Relaxed structures from a DFT study of Mo on Zr's site in ZrO2 (P21/c)

They can include metastable forms and reference structures, such as a clean host or a free molecule. Learned potentials proposed many of the starting structures, and made any amorphous part.

A periodic cell (MoO96Zr47, charge -4), relaxed in r2SCAN:
144
Lattice="-4.2916 10.4506 -5.2504 -4.2916 -10.4506 -5.2504 -6.8758 0 10.5295" pbc="T T T"
Mo -7.521 0.444 -8.374
O -8.732 -1.376 -7.765
O -6.954 -4.418 -7.05
Zr -10.271 -0.207 -6.778
Zr -8.085 -2.832 -6.366
Zr -8.105 2.373 -6.332
O -7.388 0.494 -6.235
O -6.27 -1.915 -6.148
O -6.334 3.425 -6.079
O -4.65 -9.098 -5.495
O -4.531 -3.989 -5.359
O -4.547 6.471 -5.367
O -9.774 1.275 -5.276
O -4.561 1.283 -5.348
O -9.215 -1.303 -5.129
O -7.368 -3.477 -4.413
O -7.369 7.004 -4.414
Zr -10.774 -2.4 -4.153
Zr -5.608 -2.39 -4.171
O -7.468 1.962 -4.188
Zr -5.569 8.119 -4.168
Zr -5.533 -7.686 -4.142
Zr -5.633 2.82 -4.123
Zr -8.507 0.249 -3.788
Zr -8.519 -5.027 -3.724
Zr -3.395 -5.015 -3.732
Zr -3.409 0.194 -3.739
Zr -3.393 5.447 -3.736
Zr -8.531 5.461 -3.73
O -11.945 -0.866 -3.458
O -6.778 -0.832 -3.493
O -6.752 4.458 -3.479
O -6.806 -6.119 -3.446
O -10.121 -3.895 -2.736
O -4.964 -3.865 -2.742
O -10.129 1.346 -2.703
O -4.981 1.334 -2.728
O -4.957 6.578 -2.742
O -5.184 -9.042 -2.609
O -4.467 -6.515 -2.538
O -9.623 -1.353 -2.523
O -4.5 -1.34 -2.483
O -9.638 3.887 -2.5
O -4.488 3.861 -2.505
O -7.796 -4.371 -1.801
O -2.643 -4.365 -1.785
O -12.938 0.834 -1.812
O -7.828 0.808 -1.77
O -2.658 0.856 -1.817
O -7.803 6.074 -1.782
Zr -6.046 -5.463 -1.542
Zr -11.198 -0.23 -1.517
Zr -6.07 -0.218 -1.516
Zr -6.047 5.014 -1.529
Zr -8.987 -2.841 -1.102
Zr -3.82 -2.827 -1.087
Zr -8.989 2.377 -1.092
Zr -3.799 2.377 -1.088
Zr -8.964 7.618 -1.084
O -12.351 -1.802 -0.863
O -7.253 -6.966 -0.805
O -7.23 -1.779 -0.836
O -2.145 -1.702 -0.815
O -7.232 3.461 -0.847
O -2.103 3.495 -0.814
O -7.244 8.689 -0.813
O -10.547 -3.974 -0.102
O -5.403 -3.95 -0.112
O -10.551 1.251 -0.095
O -5.404 1.263 -0.109
O -10.554 6.482 -0.096
O -5.391 6.476 -0.114
O -10.076 -6.498 0.13
O -4.942 -6.458 0.111
O -10.034 -1.279 0.102
O -4.931 -1.261 0.134
O -10.082 3.937 0.138
O -4.923 3.948 0.12
O -8.244 -8.679 0.849
O -8.228 -3.486 0.83
O -13.422 1.748 0.8
O -8.226 1.738 0.827
O -3.074 1.734 0.828
O -8.234 6.953 0.842
O -13.395 -3.466 0.857
Zr -6.479 -7.62 1.119
Zr -6.491 -2.403 1.108
Zr -11.659 -2.334 1.133
Zr -11.736 2.776 1.134
Zr -6.497 2.819 1.099
Zr -4.23 0.216 1.545
Zr -9.432 5.421 1.547
Zr -9.425 -5.001 1.554
Zr -9.44 0.199 1.555
O -12.759 -0.777 1.676
O -7.683 -6.084 1.826
O -7.665 -0.869 1.802
O -2.506 -0.869 1.824
O -7.678 4.349 1.803
O -12.81 4.39 1.821
O -11 -3.881 2.539
O -5.828 -3.882 2.521
O -5.832 1.34 2.506
O -10.948 1.351 2.535
O -10.989 6.575 2.537
O -5.349 -1.36 2.746
O -10.456 -1.346 2.748
O -5.356 3.869 2.748
O -10.472 9.104 2.715
O -10.507 -6.587 2.75
O -10.508 3.876 2.784
O -8.668 -4.348 3.472
O -3.542 0.823 3.487
O -8.634 0.871 3.458
O -8.676 6.058 3.472
Zr -12.351 -0.104 3.609
Zr -6.92 -0.228 3.726
Zr -6.937 5.001 3.741
Zr -12.07 -5.468 3.756
Zr -6.943 -5.459 3.753
Zr -12.071 4.993 3.763
Zr -9.853 -8.119 4.183
Zr -9.887 -2.791 4.168
Zr -9.865 2.364 4.178
Zr -4.67 2.381 4.153
Zr -9.855 7.654 4.181
O -8.107 -6.992 4.433
O -8.098 -1.75 4.436
O -8.105 3.461 4.442
O -6.254 1.259 5.13
O -10.974 9.122 5.276
O -10.898 -6.494 5.374
O -5.775 -1.275 5.361
O -10.908 3.956 5.401
O -10.865 -1.332 5.476
O -9.079 -3.481 6.099
O -9.08 1.719 6.085
Zr -7.362 -2.395 6.365
Zr -7.351 2.82 6.362
Zr -5.103 0.209 6.769
O -8.524 -0.871 7.079
O -8.532 4.343 7.066
O -6.674 1.319 7.736
Zr -7.754 -0.215 9.019

A periodic cell (MoO96Zr47, charge -3, atomic moments summing to 1 μB), relaxed in r2SCAN:
144
Lattice="-4.2916 10.4506 -5.2504 -4.2916 -10.4506 -5.2504 -6.8758 0 10.5295" pbc="T T T"
Mo -7.708 0.385 -8.455
O -8.737 -1.393 -7.769
O -6.921 -4.35 -7.066
O -6.614 1.039 -6.862
Zr -10.279 -0.197 -6.798
Zr -8.138 2.291 -6.468
Zr -8.109 -2.836 -6.351
O -6.376 -1.743 -6.057
O -6.395 3.544 -6.047
O -4.635 -9.087 -5.471
O -4.529 -3.95 -5.37
O -4.535 6.482 -5.365
O -9.731 1.264 -5.302
O -4.455 1.268 -5.337
O -9.181 -1.277 -5.116
O -7.351 -3.488 -4.421
O -7.376 1.736 -4.407
O -7.347 6.965 -4.441
Zr -5.582 -7.641 -4.175
Zr -10.772 -2.389 -4.15
Zr -5.622 -2.383 -4.151
Zr -5.654 2.824 -4.186
Zr -5.583 8.106 -4.173
Zr -8.527 -5.013 -3.715
Zr -3.388 -5.001 -3.731
Zr -8.549 0.232 -3.724
Zr -3.375 0.228 -3.721
Zr -8.532 5.448 -3.745
Zr -3.394 5.446 -3.73
O -6.813 -6.096 -3.439
O -11.945 -0.863 -3.433
O -6.812 -0.874 -3.431
O -6.816 4.349 -3.433
O -5.346 -9.009 -2.693
O -10.115 -3.882 -2.729
O -4.967 -3.865 -2.742
O -4.978 1.344 -2.743
O -10.123 1.352 -2.707
O -4.969 6.565 -2.742
O -4.455 -6.518 -2.548
O -9.634 -1.35 -2.494
O -4.482 -1.336 -2.514
O -9.627 3.881 -2.502
O -4.49 3.879 -2.521
O -7.788 -4.359 -1.791
O -2.626 -4.32 -1.824
O -12.931 0.856 -1.785
O -7.801 0.863 -1.782
O -2.647 0.876 -1.814
O -7.79 6.088 -1.802
Zr -6.037 -5.466 -1.534
Zr -11.204 -0.22 -1.5
Zr -6.056 -0.213 -1.52
Zr -6.051 5.009 -1.531
Zr -8.975 -2.837 -1.088
Zr -3.815 -2.825 -1.098
Zr -8.979 2.4 -1.084
Zr -3.824 2.394 -1.106
Zr -8.946 7.622 -1.087
O -7.25 -6.968 -0.815
O -12.378 -1.756 -0.809
O -7.241 -1.746 -0.81
O -2.131 -1.701 -0.82
O -7.241 3.487 -0.811
O -2.12 3.524 -0.833
O -7.223 8.687 -0.803
O -10.542 -3.958 -0.096
O -5.4 -3.946 -0.12
O -10.538 1.266 -0.094
O -5.419 1.274 -0.117
O -10.54 6.493 -0.099
O -5.389 6.49 -0.109
O -10.056 -6.485 0.131
O -4.942 -6.471 0.107
O -10.056 -1.264 0.125
O -4.918 -1.258 0.122
O -10.058 3.957 0.133
O -4.921 3.964 0.116
O -8.225 -8.687 0.842
O -13.381 -3.475 0.848
O -8.22 -3.48 0.841
O -8.214 1.75 0.833
O -3.111 1.758 0.803
O -8.218 6.962 0.841
O -13.406 1.782 0.905
Zr -6.467 -7.616 1.1
Zr -11.667 -2.35 1.139
Zr -6.475 -2.399 1.11
Zr -11.687 2.799 1.136
Zr -6.482 2.838 1.108
Zr -9.403 -5.01 1.547
Zr -9.386 0.217 1.536
Zr -4.233 0.228 1.54
Zr -9.415 5.443 1.551
O -7.665 -6.089 1.824
O -7.642 -0.86 1.808
O -2.524 -0.881 1.811
O -12.801 4.398 1.822
O -7.673 4.357 1.822
O -12.783 -0.845 1.855
O -10.975 -3.879 2.535
O -5.818 -3.89 2.516
O -10.916 1.341 2.53
O -5.84 1.349 2.509
O -10.971 6.591 2.533
O -10.397 -1.367 2.744
O -5.341 -1.363 2.746
O -5.346 3.88 2.749
O -10.472 9.117 2.74
O -10.487 -6.583 2.766
O -10.497 3.88 2.772
O -8.644 -4.368 3.47
O -3.569 0.814 3.487
O -8.62 0.869 3.467
O -8.659 6.092 3.473
Zr -12.062 -5.449 3.749
Zr -12.014 -0.252 3.727
Zr -6.895 -0.221 3.737
Zr -6.922 5.019 3.743
Zr -6.91 -5.461 3.75
Zr -12.082 4.997 3.761
Zr -9.838 -8.103 4.227
Zr -9.817 -2.839 4.171
Zr -9.818 2.392 4.177
Zr -4.67 2.383 4.153
Zr -9.855 7.657 4.19
O -8.075 -1.747 4.441
O -8.086 -6.988 4.454
O -8.081 3.482 4.451
O -6.248 1.271 5.146
O -10.973 9.165 5.325
O -10.9 -6.466 5.366
O -10.901 -1.28 5.391
O -5.756 -1.265 5.376
O -10.905 3.953 5.393
O -9.068 -3.468 6.087
O -9.037 1.742 6.102
Zr -7.337 -2.382 6.374
Zr -7.322 2.835 6.382
Zr -5.095 0.225 6.785
O -8.517 -0.866 7.079
O -8.519 4.363 7.07
O -6.658 1.333 7.762
Zr -7.749 -0.201 9.03

A periodic cell (MoO48Zr23, charge +2), relaxed in HSE06:
72
Lattice="6.0144 -5.2253 -5.2696 6.0144 5.2253 -5.2696 3.4302 0 10.5104" pbc="T T T"
O 8.584 0.916 -7.128
Zr 10.25 -0.274 -6.789
Zr 7.396 2.363 -6.394
O 9.047 -1.754 -6.005
O 10.924 1.295 -5.443
O 6.237 -1.256 -5.16
O 11.388 -1.267 -5.136
O 6.301 4.141 -4.966
O 8.13 1.718 -4.476
O 8.028 -3.643 -4.388
Zr 9.842 2.795 -4.215
Zr 9.9 -2.371 -4.138
Zr 12.099 0.23 -3.76
Zr 6.928 0.214 -3.742
O 8.625 -0.945 -3.431
O 5.474 -3.985 -2.889
O 5.364 1.33 -2.756
O 10.521 1.33 -2.798
O 5.784 -1.383 -2.527
O 10.99 -1.35 -2.525
O 5.822 3.89 -2.487
O 7.608 -4.4 -1.92
O 7.692 0.877 -1.856
O 12.85 0.925 -1.879
O 2.525 0.913 -1.816
Zr 9.407 -0.223 -1.552
Zr 14.537 -0.19 -1.558
Zr 4.24 -0.21 -1.535
Zr 6.498 -2.809 -1.12
Zr 6.513 2.382 -1.115
O 3.053 -1.709 -0.778
O 8.212 -1.74 -0.825
O 8.214 3.507 -0.818
O 10.085 1.274 -0.158
O 4.91 1.274 -0.117
O 5.393 -1.276 0.109
O 10.534 -1.269 0.099
O 7.271 -3.529 0.732
O 12.425 1.698 0.743
O 7.25 1.721 0.781
Zr 8.96 -2.382 1.077
Zr 8.966 2.83 1.097
Zr 6.054 0.227 1.512
Zr 11.219 0.22 1.49
Mo 0.945 0.269 1.508
O 7.752 -0.904 1.828
O 2.415 -0.82 1.787
O 7.783 4.335 1.832
O 12.901 -0.937 1.867
O 9.64 -3.867 2.486
O 4.46 1.339 2.504
O 9.665 1.331 2.474
O 4.819 -1.336 2.716
O 10.098 -1.336 2.729
O 10.092 3.884 2.799
O 6.813 0.904 3.406
Zr 8.53 -0.194 3.708
Zr 3.378 -0.201 3.764
Zr 5.611 -2.826 4.141
Zr 10.752 -2.802 4.083
Zr 5.656 2.399 4.172
O 7.329 -1.7 4.452
O 7.412 3.515 4.493
O 9.267 -3.942 5.133
O 4.069 1.267 5.124
O 9.241 1.321 5.115
O 4.517 -1.267 5.393
O 6.398 1.727 6.059
Zr 8.087 -2.373 6.311
Zr 8.11 2.836 6.39
Zr 5.202 0.222 6.794
O 6.896 -0.899 7.094

A periodic cell (MoO48Zr23, charge +1, net moment 1 μB), relaxed in HSE06 with forces of up to 0.13 eV/Å left:
72
Lattice="6.0144 -5.2253 -5.2696 6.0144 5.2253 -5.2696 3.4302 0 10.5104" pbc="T T T"
O 8.568 0.906 -7.116
Zr 10.256 -0.242 -6.798
Zr 7.338 -2.826 -6.392
Zr 7.368 2.389 -6.371
O 9.058 -1.75 -6.035
O 10.934 1.281 -5.421
O 6.242 -1.272 -5.148
O 11.391 -1.273 -5.145
O 6.326 4.023 -5.061
O 8.132 1.695 -4.481
O 8.044 -3.578 -4.43
Zr 9.813 2.821 -4.191
Zr 9.862 -2.385 -4.149
Zr 12.091 0.221 -3.752
Zr 6.924 0.215 -3.74
O 8.625 -0.933 -3.429
O 5.43 -3.939 -2.815
O 10.518 1.336 -2.783
O 5.366 1.351 -2.753
O 5.796 -1.364 -2.515
O 10.979 -1.351 -2.524
O 5.836 3.912 -2.513
O 7.645 -4.365 -1.934
O 12.853 0.901 -1.86
O 2.53 0.898 -1.822
O 7.691 0.884 -1.848
Zr 4.243 -0.213 -1.533
Zr 9.405 -0.225 -1.544
Zr 14.564 -0.214 -1.545
Zr 6.487 -2.816 -1.11
Zr 6.504 2.393 -1.113
O 3.065 -1.725 -0.794
O 8.211 -1.739 -0.818
O 8.21 3.514 -0.814
O 4.914 1.272 -0.122
O 10.081 1.27 -0.146
O 5.387 -1.273 0.117
O 10.537 -1.272 0.105
O 7.274 -3.532 0.744
O 7.253 1.725 0.782
O 12.414 1.714 0.764
Zr 8.967 -2.39 1.083
Zr 8.972 2.835 1.094
Zr 6.063 0.224 1.513
Zr 11.216 0.221 1.509
Mo 0.938 0.276 1.538
O 2.472 -0.882 1.795
O 7.762 -0.904 1.824
O 12.918 -0.91 1.84
O 7.782 4.33 1.832
O 9.644 -3.874 2.501
O 4.476 1.337 2.501
O 9.653 1.339 2.489
O 4.868 -1.339 2.728
O 10.104 -1.34 2.737
O 10.106 3.884 2.76
O 6.815 0.887 3.415
Zr 3.386 -0.215 3.736
Zr 8.538 -0.211 3.717
Zr 5.624 -2.837 4.146
Zr 5.651 2.393 4.168
O 7.349 -1.729 4.448
O 7.396 3.502 4.471
O 4.063 1.264 5.124
O 9.227 1.289 5.123
O 9.256 -3.982 5.17
O 4.525 -1.268 5.379
O 6.399 1.734 6.057
Zr 8.099 -2.39 6.334
Zr 8.135 2.857 6.369
Zr 5.21 0.226 6.782
O 6.913 -0.889 7.081

A periodic cell (MoO48Zr23, net moment 2 μB), relaxed in HSE06 with forces of up to 0.13 eV/Å left:
72
Lattice="6.0144 -5.2253 -5.2696 6.0144 5.2253 -5.2696 3.4302 0 10.5104" pbc="T T T"
O 8.54 0.884 -7.095
Zr 10.263 -0.215 -6.804
Zr 7.351 2.401 -6.368
Zr 7.357 -2.852 -6.348
O 9.067 -1.741 -6.069
O 10.931 1.277 -5.398
O 11.391 -1.269 -5.16
O 6.241 -1.271 -5.139
O 6.275 3.975 -5.141
O 8.101 -3.519 -4.463
O 8.108 1.727 -4.47
Zr 9.806 -2.407 -4.171
Zr 9.807 2.845 -4.178
Zr 6.919 0.226 -3.741
Zr 12.073 0.216 -3.749
O 8.637 -0.881 -3.444
O 5.348 -3.893 -2.758
O 10.511 1.348 -2.772
O 5.356 1.36 -2.758
O 5.809 -1.343 -2.513
O 10.965 -1.346 -2.521
O 5.836 3.909 -2.532
O 7.663 -4.327 -1.92
O 12.843 0.893 -1.852
O 2.533 0.885 -1.839
O 7.68 0.888 -1.84
Zr 4.243 -0.215 -1.535
Zr 9.398 -0.22 -1.544
Zr 14.566 -0.219 -1.545
Zr 6.482 -2.829 -1.114
Zr 6.494 2.403 -1.116
O 3.071 -1.739 -0.815
O 8.208 -1.732 -0.817
O 8.207 3.516 -0.818
O 4.929 1.27 -0.132
O 10.075 1.27 -0.142
O 5.386 -1.268 0.116
O 10.533 -1.271 0.11
O 7.264 -3.525 0.759
O 7.254 1.729 0.781
O 12.397 1.727 0.782
Zr 8.968 -2.395 1.088
Zr 8.972 2.842 1.084
Zr 6.064 0.227 1.513
Zr 11.211 0.218 1.517
Mo 0.886 0.225 1.571
O 2.567 -0.864 1.795
O 7.769 -0.898 1.817
O 12.925 -0.893 1.82
O 7.775 4.331 1.826
O 9.643 -3.883 2.507
O 4.493 1.342 2.499
O 9.643 1.344 2.489
O 4.912 -1.336 2.737
O 10.101 -1.347 2.743
O 10.108 3.882 2.732
O 6.819 0.885 3.416
Zr 3.377 -0.21 3.707
Zr 8.541 -0.225 3.719
Zr 5.627 -2.835 4.151
Zr 5.637 2.392 4.154
O 7.354 -1.74 4.443
O 7.361 3.503 4.451
O 4.056 1.268 5.123
O 9.216 1.273 5.118
O 9.233 -3.99 5.187
O 4.525 -1.265 5.368
O 6.392 1.735 6.047
Zr 8.112 -2.401 6.35
Zr 8.128 2.859 6.346
Zr 5.209 0.225 6.775
O 6.922 -0.884 7.07

A periodic cell (MoO48Zr23, charge -1, net moment 1 μB), relaxed in HSE06:
72
Lattice="6.0144 -5.2253 -5.2696 6.0144 5.2253 -5.2696 3.4302 0 10.5104" pbc="T T T"
O 8.531 0.879 -7.092
Zr 10.264 -0.218 -6.805
Zr 7.344 2.41 -6.365
Zr 7.347 -2.873 -6.344
O 9.059 -1.727 -6.062
O 10.944 1.256 -5.385
O 6.245 3.957 -5.181
O 6.247 -1.262 -5.136
O 11.391 -1.283 -5.146
O 8.108 -3.528 -4.486
O 8.11 1.726 -4.475
Zr 9.785 -2.415 -4.181
Zr 9.832 2.834 -4.169
Zr 6.916 0.229 -3.744
Zr 12.07 0.21 -3.748
O 8.631 -0.89 -3.432
O 5.361 1.348 -2.769
O 10.505 1.342 -2.768
O 5.296 -3.873 -2.714
O 5.829 -1.338 -2.513
O 10.959 -1.345 -2.512
O 5.813 3.868 -2.499
O 2.547 0.888 -1.856
O 12.836 0.898 -1.866
O 7.708 -4.309 -1.845
O 7.69 0.901 -1.846
Zr 4.248 -0.231 -1.542
Zr 9.398 -0.225 -1.539
Zr 14.574 -0.202 -1.54
Zr 6.481 -2.842 -1.121
Zr 6.486 2.388 -1.109
O 3.066 -1.731 -0.806
O 8.204 -1.716 -0.804
O 8.202 3.519 -0.801
O 4.933 1.26 -0.14
O 10.075 1.268 -0.14
O 5.389 -1.276 0.117
O 10.532 -1.271 0.119
O 7.258 -3.516 0.778
O 7.261 1.715 0.782
O 12.396 1.721 0.782
Zr 8.969 -2.395 1.089
Zr 8.971 2.845 1.091
Zr 6.067 0.222 1.515
Zr 11.209 0.222 1.524
Mo 0.946 0.17 1.664
O 2.666 -0.912 1.842
O 7.775 -0.899 1.825
O 12.915 -0.896 1.822
O 7.77 4.323 1.828
O 9.666 -3.897 2.462
O 4.506 1.335 2.493
O 9.643 1.352 2.488
O 10.093 -1.352 2.747
O 10.115 3.888 2.724
O 4.983 -1.347 2.758
O 6.837 0.907 3.404
Zr 3.403 -0.231 3.72
Zr 8.543 -0.231 3.727
Zr 5.644 2.395 4.148
Zr 5.641 -2.841 4.154
O 7.333 -1.702 4.46
O 7.329 3.537 4.461
O 9.136 -3.89 5.05
O 4.078 1.273 5.117
O 9.217 1.271 5.114
O 4.519 -1.267 5.372
O 6.419 1.721 6.032
Zr 8.14 -2.43 6.349
Zr 8.134 2.882 6.339
Zr 5.227 0.224 6.765
O 6.928 -0.906 7.079

A periodic cell (MoO48Zr23, charge -1, net moment 3 μB), relaxed in HSE06 with forces of up to 0.14 eV/Å left:
72
Lattice="6.0144 -5.2253 -5.2696 6.0144 5.2253 -5.2696 3.4302 0 10.5104" pbc="T T T"
O 8.526 0.884 -7.088
Zr 10.254 -0.218 -6.804
Zr 7.341 2.421 -6.363
Zr 7.332 -2.875 -6.347
O 9.051 -1.73 -6.058
O 10.948 1.254 -5.396
O 6.23 3.98 -5.173
O 11.383 -1.283 -5.149
O 6.245 -1.246 -5.137
O 8.081 -3.533 -4.47
O 8.111 1.733 -4.47
Zr 9.771 -2.422 -4.18
Zr 9.85 2.822 -4.174
Zr 12.069 0.205 -3.751
Zr 6.917 0.232 -3.743
O 8.629 -0.888 -3.432
O 10.504 1.335 -2.77
O 5.359 1.351 -2.768
O 5.307 -3.882 -2.736
O 5.828 -1.34 -2.514
O 10.953 -1.348 -2.516
O 5.818 3.862 -2.496
O 2.544 0.886 -1.852
O 12.824 0.893 -1.872
O 7.74 -4.297 -1.806
O 7.688 0.899 -1.843
Zr 4.247 -0.233 -1.543
Zr 9.398 -0.224 -1.539
Zr 14.57 -0.189 -1.542
Zr 6.487 -2.838 -1.125
Zr 6.484 2.381 -1.1
O 3.07 -1.736 -0.805
O 8.205 -1.712 -0.801
O 8.202 3.514 -0.804
O 4.927 1.255 -0.135
O 10.074 1.269 -0.14
O 5.397 -1.278 0.113
O 10.533 -1.268 0.117
O 7.254 -3.514 0.781
O 7.261 1.712 0.784
O 12.395 1.719 0.782
Zr 8.97 -2.395 1.086
Zr 8.969 2.843 1.091
Zr 6.065 0.218 1.516
Zr 11.208 0.224 1.524
Mo 0.982 0.119 1.723
O 2.712 -0.919 1.841
O 7.776 -0.899 1.825
O 12.915 -0.899 1.828
O 7.768 4.322 1.826
O 9.669 -3.898 2.446
O 4.504 1.332 2.492
O 9.643 1.352 2.49
O 10.09 -1.35 2.745
O 10.111 3.889 2.724
O 4.996 -1.353 2.758
O 6.837 0.911 3.401
Zr 3.424 -0.237 3.732
Zr 8.54 -0.227 3.725
Zr 5.644 2.398 4.144
Zr 5.644 -2.845 4.155
O 7.319 -1.686 4.462
O 7.33 3.537 4.456
O 9.091 -3.835 4.98
O 4.087 1.272 5.116
O 9.215 1.282 5.116
O 4.522 -1.272 5.377
O 6.418 1.722 6.028
Zr 8.144 -2.434 6.339
Zr 8.129 2.878 6.333
Zr 5.234 0.223 6.765
O 6.929 -0.906 7.079

A periodic cell (MoO48Zr23, charge -3, net moment 1 μB), relaxed in HSE06 with forces of up to 0.15 eV/Å left:
72
Lattice="6.0144 -5.2253 -5.2696 6.0144 5.2253 -5.2696 3.4302 0 10.5104" pbc="T T T"
O 8.521 0.845 -7.067
Zr 10.317 -0.23 -6.774
Zr 7.348 -2.915 -6.367
Zr 7.339 2.404 -6.355
O 9.066 -1.77 -6.04
O 10.892 1.235 -5.339
O 6.252 -1.256 -5.158
O 6.202 3.948 -5.181
O 11.365 -1.338 -5.105
O 8.028 -3.571 -4.523
O 8.093 1.729 -4.466
Zr 9.852 2.818 -4.174
Zr 9.701 -2.478 -4.127
Zr 12.051 0.18 -3.759
Zr 6.907 0.222 -3.744
O 8.611 -0.891 -3.422
O 5.2 -3.87 -2.761
O 5.344 1.323 -2.767
O 10.491 1.329 -2.756
O 5.836 -1.353 -2.544
O 10.918 -1.367 -2.486
O 5.819 3.818 -2.488
O 8.166 -3.661 -2.069
O 2.546 0.849 -1.875
O 7.686 0.919 -1.871
O 12.816 0.911 -1.9
Zr 4.253 -0.278 -1.555
Zr 9.378 -0.236 -1.513
Zr 14.563 -0.206 -1.531
Zr 6.525 -2.943 -1.182
Zr 6.464 2.354 -1.084
O 3.072 -1.781 -0.841
O 8.167 3.493 -0.769
O 8.142 -1.56 -0.668
O 4.916 1.213 -0.147
O 10.063 1.254 -0.135
O 5.388 -1.314 0.098
O 10.553 -1.283 0.134
O 7.31 -3.628 0.69
O 7.282 1.641 0.764
O 12.388 1.696 0.767
Zr 8.984 -2.409 1.063
Zr 8.966 2.832 1.083
Zr 6.068 0.159 1.509
Zr 11.232 0.208 1.541
O 2.682 -0.92 1.753
O 7.748 -0.995 1.899
O 12.921 -0.925 1.854
O 7.733 4.269 1.858
Mo 1.028 0.239 2.044
O 9.672 -3.938 2.423
O 4.608 1.312 2.444
O 9.648 1.323 2.489
O 4.976 -1.356 2.742
O 10.098 -1.383 2.734
O 10.099 3.865 2.731
O 6.891 0.913 3.39
Zr 3.217 -0.163 3.605
Zr 8.549 -0.26 3.728
Zr 5.645 2.352 4.133
Zr 5.601 -2.823 4.15
O 7.282 -1.671 4.482
O 7.293 3.553 4.48
O 9.05 -3.813 4.92
O 4.111 1.278 5.113
O 9.207 1.263 5.12
O 4.503 -1.306 5.395
O 6.44 1.686 6.017
Zr 8.152 -2.448 6.318
Zr 8.146 2.877 6.33
Zr 5.225 0.194 6.728
O 6.92 -0.937 7.071

A periodic cell (MoO48Zr23, charge -4), relaxed in HSE06 with forces of up to 0.16 eV/Å left:
72
Lattice="6.0144 -5.2253 -5.2696 6.0144 5.2253 -5.2696 3.4302 0 10.5104" pbc="T T T"
O 8.488 0.822 -7.064
Zr 10.393 -0.206 -6.813
Zr 7.377 -2.913 -6.365
Zr 7.334 2.389 -6.364
O 9.087 -1.784 -6.056
O 10.888 1.241 -5.3
O 6.264 -1.264 -5.168
O 6.172 3.913 -5.237
O 11.398 -1.339 -5.104
O 8.018 -3.531 -4.516
O 8.074 1.745 -4.461
Zr 9.815 2.855 -4.16
Zr 9.696 -2.47 -4.149
Zr 12.042 0.201 -3.772
Zr 6.905 0.218 -3.747
O 8.617 -0.884 -3.426
Mo 6.948 -4.881 -3.099
O 5.336 1.312 -2.773
O 5.026 -3.795 -2.662
O 10.483 1.35 -2.746
O 5.856 -1.324 -2.552
O 10.918 -1.356 -2.484
O 5.876 3.774 -2.514
O 8.237 -3.649 -2.03
O 2.552 0.837 -1.876
O 7.687 0.921 -1.877
O 12.819 0.918 -1.914
Zr 4.263 -0.29 -1.559
Zr 9.383 -0.23 -1.512
Zr 14.564 -0.219 -1.55
Zr 6.529 -2.958 -1.228
Zr 6.46 2.35 -1.088
O 3.05 -1.77 -0.831
O 8.184 3.465 -0.761
O 8.15 -1.536 -0.658
O 4.917 1.214 -0.157
O 10.07 1.246 -0.129
O 5.355 -1.296 0.106
O 10.559 -1.294 0.136
O 7.338 -3.649 0.676
O 7.288 1.624 0.767
O 12.396 1.676 0.752
Zr 8.981 -2.418 1.058
Zr 8.966 2.825 1.084
Zr 6.064 0.159 1.505
Zr 11.246 0.202 1.549
O 2.644 -0.871 1.782
O 12.956 -0.917 1.833
O 7.735 4.265 1.848
O 7.737 -1.015 1.905
O 9.682 -3.951 2.419
O 4.625 1.325 2.435
O 9.636 1.311 2.483
O 10.096 -1.393 2.726
O 4.96 -1.347 2.745
O 10.107 3.854 2.714
O 6.891 0.902 3.395
Zr 3.19 -0.163 3.62
Zr 8.548 -0.276 3.724
Zr 5.6 -2.826 4.149
Zr 5.648 2.352 4.128
O 7.286 -1.678 4.485
O 7.275 3.553 4.465
O 9.054 -3.833 4.914
O 9.203 1.243 5.117
O 4.13 1.269 5.117
O 4.519 -1.318 5.403
O 6.447 1.68 6.015
Zr 8.181 -2.469 6.315
Zr 8.155 2.867 6.317
Zr 5.238 0.185 6.729
O 6.932 -0.95 7.071

A periodic cell (MoO48Zr23, charge +2), relaxed in DD-RSH-CAM with forces of up to 0.14 eV/Å left:
72
Lattice="6.0144 -5.2253 -5.2696 6.0144 5.2253 -5.2696 3.4302 0 10.5104" pbc="T T T"
O 8.602 0.93 -7.16
Zr 10.24 -0.293 -6.777
Zr 7.415 2.351 -6.41
O 9.034 -1.743 -5.976
O 10.939 1.3 -5.459
O 6.221 -1.243 -5.157
O 11.371 -1.264 -5.111
O 6.272 4.181 -4.917
O 8.152 1.693 -4.506
O 8.037 -3.668 -4.416
Zr 9.841 2.797 -4.216
Zr 9.904 -2.368 -4.127
Zr 6.941 0.218 -3.752
Zr 12.109 0.236 -3.761
O 8.613 -0.968 -3.406
O 5.5 -4.004 -2.919
O 5.38 1.304 -2.774
O 10.539 1.329 -2.813
O 5.767 -1.399 -2.522
O 10.975 -1.347 -2.512
O 5.771 3.848 -2.443
O 7.625 -4.373 -1.929
O 7.711 0.899 -1.886
O 12.867 0.949 -1.902
O 2.54 0.93 -1.84
Zr 14.532 -0.184 -1.553
Zr 4.235 -0.216 -1.539
Zr 9.404 -0.224 -1.549
Zr 6.503 -2.805 -1.116
Zr 6.519 2.368 -1.116
O 3.039 -1.689 -0.755
O 8.193 -1.711 -0.797
O 8.194 3.527 -0.789
O 10.1 1.275 -0.173
O 4.927 1.274 -0.128
O 5.379 -1.276 0.118
O 10.521 -1.271 0.109
O 7.287 -3.546 0.713
O 12.444 1.676 0.717
O 7.266 1.697 0.763
Zr 8.955 -2.378 1.079
Zr 8.957 2.834 1.103
Zr 6.058 0.23 1.509
Zr 11.229 0.219 1.479
Mo 0.96 0.288 1.502
O 2.394 -0.829 1.82
O 12.878 -0.965 1.893
O 7.736 -0.924 1.855
O 7.768 4.317 1.859
O 9.66 -3.869 2.465
O 4.478 1.338 2.492
O 9.686 1.326 2.458
O 4.797 -1.341 2.725
O 10.081 -1.335 2.736
O 10.075 3.882 2.823
O 6.832 0.932 3.382
Zr 8.524 -0.191 3.709
Zr 3.368 -0.206 3.767
Zr 5.613 -2.83 4.138
Zr 10.756 -2.798 4.063
Zr 5.662 2.399 4.171
O 7.307 -1.67 4.476
O 7.403 3.541 4.525
O 9.275 -3.909 5.093
O 4.085 1.268 5.107
O 9.26 1.34 5.1
O 4.499 -1.272 5.409
O 6.413 1.704 6.035
Zr 8.085 -2.369 6.3
Zr 8.101 2.835 6.405
Zr 5.209 0.222 6.788
O 6.88 -0.924 7.116
